Experimentally, unstrained PbSe (rock salt, Fm-3m) has a density of 8.26 g/cm³. B1 lead selenide (uniaxial strain ε = +2% along [110]) was studied in rev-vdW-DF2, where its density equals 8.039 g/cm³, its mean distance to the nearest neighbour equals 3.082 Å, its shortest distance from Pb to its first shell of neighbours equals 3.082 Å, its longest distance from Pb to its first shell of neighbours equals 3.097 Å and its mean transverse strain equals -0.636 %.
Measurements on unstrained Tb2BiO2 (I4/mmm) find c = 13.32 Å (powder). Tb₂BiO₂ in I4/mmm, tetragonal (+3% (100) biaxial strain) was studied in GGA-PBE, where its lattice constant c equals 14.06 Å, its density equals 8.495 g/cm³, its mean distance to the nearest neighbour equals 2.531 Å, its shortest distance from O to its first shell of neighbours equals 2.245 Å, its longest distance from O to its first shell of neighbours equals 2.290 Å and its strain normal to the (100) plane equals -2.015 %.
rhombohedral aluminum carbide (-1.5% (0001) biaxial strain) was studied in SCAN, where its theoretical smallest direct gap equals 2.360 eV.
Within rev-vdW-DF2, Ti4S3Se5 in P3m1 is found to have a density of 4.611 g/cm³, a mean distance to the nearest neighbour of 2.485 Å, a lattice constant a of 3.464 Å, a lattice constant c of 23.65 Å and a mean distance from the Ti site to its 6 nearest neighbours of 2.505 Å.
ordered CdS₀.₂₅Se₀.₇₅ in P3m1, trigonal was studied in r2SCAN meta-GGA, where its volume equals 28 Å³/atom.
A free-standing 2D crystal of Bi₂BrICl₄ (biaxially strained in plane by +1.5%) was studied in GGA-PBEsol, where its hole mass (harmonic mean over directions) equals 3.024 m_e, its energy relative to the unstrained cell equals 0.979 meV/atom and its mean in-plane stress, positive in tension equals 0.241 N/m.
Within GGA-PBEsol, ScGaAl2N4 in P4mm (-3% uniaxial strain along [100], other dimensions held) is found to have a theoretical band gap of 0.5 eV.
MoReSe4 in P-6m2 was studied in GGA-PBEsol (remark: doubtful: it includes the strain energy of another functional's geometry), where its energy of formation equals -0.4 eV/atom.
InSc₃O₆ in Cm, monoclinic was studied in GGA-PBEsol (remark: doubtful: it includes the strain energy of another functional's geometry), where its energy of formation equals -3.0 eV/atom.
RuCoNi₂Si₈ in P4mm, tetragonal was studied in PW91, where its density of states within about 0.4 eV of the Fermi level equals 0.298 states/eV per atom.
Experimentally, ZnO (Fm-3m) has a density of 6.91 g/cm³ (rock salt) and a = 4.275 Å (rocksalt, high-pressure phase, zero-pressure cell, X-ray diffraction). rock-salt zinc oxide was studied in GGA-PBEsol, where its density equals 6.923 g/cm³, its mean distance to the nearest neighbour equals 2.137 Å, its lattice constant a equals 4.274 Å and its shortest distance from Zn to another atom equals 2.137 Å.
B11 TiAg in P4/nmm, tetragonal was studied in TPSS, where its density of states within about 0.2 eV of the Fermi level equals 0.459 states/eV per atom and its mean Fermi velocity equals 4.012 10⁵ m/s.